Simulation summary

monoclinic copper germanium sulfide was studied in r2SCAN, where its theoretical minimum vertical gap between the valence and conduction bands equals 0.43 eV. Measurements on it find a band gap of 1.59 eV (exciton photoluminescence).

Within r2SCAN, the (20-25) surface of Zr2Mn3Ni in R-3m is found to have a work function φ of 3.67 eV.

YPdGe(031) in Imm2, #44 was studied in RPBE (remark: on the Y3PdGe2 side of (031), with the saddle 3.35 eV below the gas), where its DFT-RPBE O2 dissociation barrier starting from the gas-phase molecule equals 0.00 eV.

Within HSE06 with spin-orbit coupling, SbB3O6 in C2, #5 is found to have a minimum direct gap minus fundamental gap from HSE06 with spin-orbit coupling of 0.53 eV and a spin–orbit lowering of the HSE06 gap E_g of 0.03 eV.

Within r2SCAN, Rh3AuZn4 in Pmmm, #47 is found to have a modulus of rigidity of 73 GPa and an E-modulus of 192 GPa.

Na6LiBa2 in P-3m1, #164 was studied in r²SCAN+rVV10, where its formation energy per atom equals 0.02 eV/atom.

Within r²SCAN+rVV10, BiTe2 in C2/m, #12 is found to have a formation energy per atom of -0.17 eV/atom.

GdNiGa3Ge in I4mm, #107 was studied in r2SCAN, where its largest site-resolved magnetic moment equals 7.08 μ_B, its saturation magnetization equals 0.00 T, its magnitude of the spin polarisation P at the Fermi energy equals 0.00 % and its E(lowest non-FM order) − E(FM) equals -11 meV per magnetic atom.

A neutral vacancy on the Cu sublattice in Cu2ZnIn2S5 in I-42d, #122 was studied in r²SCAN+rVV10, where its total magnetic moment difference (cell with one vacancy minus perfect cell) equals 0.00 μ_B.

BiV3O9 in C2221, #20 was studied in r2SCAN, where its net spin moment equals 0.00 μB per atom.

Within r²SCAN+rVV10, Cu2InTe3 in Cc, #9 is found to have a volume per atom of 27.8 Å^3/atom.

Sc6Pd7Ga16 in Fm-3m, #225 was studied in r2SCAN, where its net spin moment equals 0.00 μB per atom.

SnIrS in P21/c was studied in r2SCAN, where its net spin moment equals 0.00 μB per atom.

Within r2SCAN, Au8In3Sn in Cm is found to have a volume per atom of 21.6 Å^3/atom.

Within r²SCAN+rVV10, La2Pt3Ge in Pmm2, #25 is found to have an incompressibility of 112 GPa.

1T-ZrS2 in P-3m1 was studied in rev-vdW-DF2, where its density equals 3.83 g cm⁻³ and its signed distance to the hull of all other phases (positive above) equals -40 meV atom⁻¹. As measured, ZrS2 (P-3m1) has a density of 3.87 g/cm³ (hexagonal).